First-principles data

compound & symmetry & case & functional & computed band gap [eV] & lab value \\
\hline
geikielite (magnesium titanate) & R$\bar{3}$, No. 148 & - & vdW-DF-cx & 3.62 & band gap = 3.7 eV (298 K) \\
olivine-type cadmium orthogermanate & Pnma, No. 62 & - & optB86b-vdW & 1.13 & band gap = 3.15 eV (powder, photoelectrolysis spectra) \\
InSb$_{2}$S$_{4}$Cl & C2/m, No. 12 & - & vdW-DF2 & 1.43 & band gap = 1.8 eV (UV-vis diffuse reflectance) \\
rock-salt vanadium monoxide & Fm$\bar{3}$m, No. 225 & using the r2SCAN+U-optimized structure & PBE0 & 3.93 & - \\
spinel zinc cobaltite & - & using the r2SCAN+U-optimized structure & GLLB-SC & 2.21 & ZnCo2O4 (Fd-3m): optical gap = 2.26 eV (film, optical transmission) \\
paraelectric antimony sulfoiodide & - & - & r²SCAN0 & 3.17 & optical gap = 1.95 eV (paraelectric, 300 K, optical absorption edge) \\
hexagonal YAlO3 & P63/mmc & - & HSE06 hybrid DFT & 5.36 & - \\
cubic lanthanum oxide & Ia$\bar{3}$, No. 206 & - & r2SCAN meta-GGA & 3.87 & La2O3 (C-form, Ia-3): optical gap = 5.6 eV (film, onset of strong absorption, UV absorption edge) \\